First-principles data

Crystal	Space group	Case	measured	Theory	Remark	Result
zinc blende Al0.67Sc0.33N with Zn on 4.17% of the cation sites and Ti on 4.17% of the cation sites	-	stress-free, one quasi-random Al28Sc16Ti2Zn2N48 cell	-	LDA	not checked against measurements	a-axis length 4.510 Å
perovskite-structured SrTiO3	-	commensurate (001) film on CaRuO3, space group I4cm, indexed on the pseudocubic cell with a ≤ b	-	PBEsol	not checked against measurements	unit-cell dimension a 3.808 Å; cell parameter along the b axis 3.808 Å; c lattice parameter 3.989 Å; V per formula unit 57.86 Å3; average bond angle at the anions bridging octahedra 168.7 deg
wurtzite AlN containing 33.3 at.% scandium relative to total cations	-	(0001)-oriented film at -1% biaxial strain, single Al32Sc16N48 special quasirandom structure	-	LDA	not checked against measurements	a-axis length 3.213 Å; c-axis lattice constant 4.990 Å
the 180° domain wall on (10-10) in wurtzite Al0.250Ga0.750N	-	the zigzag inversion boundary IDB*, one random arrangement of 216 sites	-	r2SCAN+rVV10	-	a-axis lattice constant of the single-domain state 3.157 Å; c (single domain) 5.130 Å
Co2YSi2	I4/mmm	-	a = 3.888, c = 9.734 Å (powder, X-ray diffraction)	r2SCAN	-	unit cell dimension a 3.853 Å; c lattice constant 9.725 Å
Sr-doped polar orthorhombic Hf0.5Zr0.5O2 (Pca2₁) with Sr on 6.25% of cation sites and charge-compensating vacancies on 3.12% of O sites	-	(001)-oriented film at -2% biaxial strain, single Hf15Zr15Sr2O62 special quasirandom structure	-	r2SCAN+rVV10	not checked against measurements	a-axis length 5.169 Å; unit-cell edge b 4.945 Å; c-axis lattice constant 5.183 Å
wurtzite ZnO with Be on 8.33% of the cation sites	-	(0001) film at -3% biaxial strain, one quasi-random Zn44Be4O48 cell	-	PBEsol	not checked against measurements	a-axis length 3.086 Å; c-axis lattice constant 5.284 Å
wurtzite AlN with Li on 12.5% of the cation sites and Ta on 12.5% of the cation sites	-	stress-free, one quasi-random Al36Li6Ta6N48 cell	-	r2SCAN	not checked against measurements	a-axis length 3.206 Å; c-axis lattice constant 4.885 Å
Sm-doped polar orthorhombic Hf0.5Zr0.5O2 (Pca2₁) with Sm on 12.5% of cation sites and charge-compensating vacancies on 3.12% of O sites	-	zero pressure, one Hf14Zr14Sm4O62 SQS	-	r2SCAN+rVV10	not checked against measurements; the polar phase is strongly distorted	a-axis length 5.229 Å; unit-cell edge b 5.110 Å; c-axis lattice constant 5.145 Å
layered hexagonal GaN doped with 58.3 cat% Sc, held flat	-	zero pressure, one Sc28Ga20N48 SQS	-	LDA	-	a-axis length 3.521 Å; c-axis lattice constant 4.437 Å
rock salt GaN with Zn on 6.25% of the cation sites and Mo on 2.08% of the cation sites	-	stress-free, one quasi-random Ga44Zn3MoN48 cell	-	PBEsol	not checked against measurements	a-axis length 4.234 Å
In-doped AlN in the planar-constrained layered hexagonal phase (25% overall cation substitution, dopants only in every other (0001) plane)	-	variable-cell relaxation to zero stress, Al36In12N48 supercell	-	r2SCAN	not checked against measurements	a-axis length 3.409 Å; c-axis lattice constant 4.423 Å
layered hexagonal GaN with buckling suppressed by constraint	-	epitaxial constraint: wurtzite-phase (0001), biaxial strain 0%	-	PBEsol	not checked against measurements	a-axis length 3.183 Å; c-axis lattice constant 5.069 Å
Sr-doped polar orthorhombic Hf0.5Zr0.5O2 (Pca2₁) with Sr on 3.12% of cation sites and charge-compensating vacancies on 1.56% of O sites	-	(111)-oriented film at 0% biaxial strain, single Zr16Hf15SrO63 special quasirandom structure	-	r2SCAN+rVV10	not checked against measurements	a-axis length 5.260 Å; unit-cell edge b 5.048 Å; c-axis lattice constant 5.086 Å
superlattice built from repeated rutile TiO2/GeO2 (100) bilayers	-	5/1 cation-layer sequence, stress-free, sp. gr. P2/m, ideal rutile axis convention	-	LDA	not checked against measurements	unit-cell dimension a 4.534 Å; cell parameter along the b axis 4.527 Å; c lattice parameter 2.906 Å; V per formula unit 29.82 Å3; maximum lattice angle deviation from 90° 0.2 deg
hexagonal wurtzite GaN having Zn on 6.25% of its cation sites and compensating vacancies on 2.08% of its N sites	-	zero pressure, one Ga45Zn3N47 SQS	-	r2SCAN	not checked against measurements	a-axis length 3.197 Å; c-axis lattice constant 5.199 Å
perovskite SrTiO3	-	(111) film at +1% biaxial strain, space group Cc, pseudocubic axes a ≤ b ≤ c	-	r2SCAN+rVV10	not checked against measurements	unit-cell dimension a 3.915 Å; cell parameter along the b axis 3.916 Å; c lattice parameter 3.917 Å; V per formula unit 60.05 Å3; average bond angle at the anions bridging octahedra 173.0 deg; maximum lattice angle deviation from 90° 0.6 deg
Zn4NaSb3	P63/mmc	-	a = 4.436, c = 23.416 Å (295 K, diffraction)	r2SCAN	-	unit cell dimension a 4.429 Å; c lattice constant 23.375 Å
CoLuC2	Amm2	c > b > a	a = 3.421, b = 4.488, c = 5.989 Å (295 K, powder X-ray diffraction, on the paper's own axes)	PBEsol	-	unit cell dimension a 3.396 Å; unit-cell edge length b 4.442 Å; c lattice constant 5.859 Å
rutile GeO2	-	-	a = 4.396 Å (298 K, X-ray powder diffraction)	HSE06 (as a correction to r2SCAN forces)	-	unit cell dimension a 4.417 Å; c lattice constant 2.879 Å
polar orthorhombic (Pca21) Hf0.5Zr0.5O2 with Y on 12.5% of the cation sites and Nb on 12.5% of the cation sites	-	stress-free, one quasi-random Hf12Zr12Y4Nb4O64 cell	-	r2SCAN+rVV10	not checked against measurements	a-axis length 5.266 Å; unit-cell edge b 5.058 Å; c-axis lattice constant 5.086 Å
Gd-doped polar orthorhombic Hf0.5Zr0.5O2 (Pca2₁) with Gd on 6.25% of cation sites and charge-compensating vacancies on 1.56% of O sites	-	(111)-oriented film at +2% biaxial strain, single Hf15Zr15Gd2O63 special quasirandom structure	-	LDA	not checked against measurements	a-axis length 5.249 Å; unit-cell edge b 5.059 Å; c-axis lattice constant 5.079 Å
wurtzite GaN with 8.33% Ca and 8.33% Zr on the cation sublattice	-	(0001)-oriented film at 0% biaxial strain, single Ga40Ca4Zr4N48 special quasirandom structure	-	r2SCAN	not checked against measurements	a-axis length 3.273 Å; c-axis lattice constant 5.239 Å
wurtzite GaN with In on 16.7% of the cation sites	-	(0001) film at +3% biaxial strain, one quasi-random Ga40In8N48 cell	-	PBEsol	not checked against measurements	a-axis length 3.338 Å; c-axis lattice constant 5.186 Å